PET-OMAD-S (machine-learned potential) gives Ge2N2O [Cmc21] (+2% biaxial strain in the (001) plane) a volume per atom of 14.3 Å3/atom. As measured, unstrained Ge2N2O (Cmc21) has a volume of 13.68 Å³/atom (diffraction).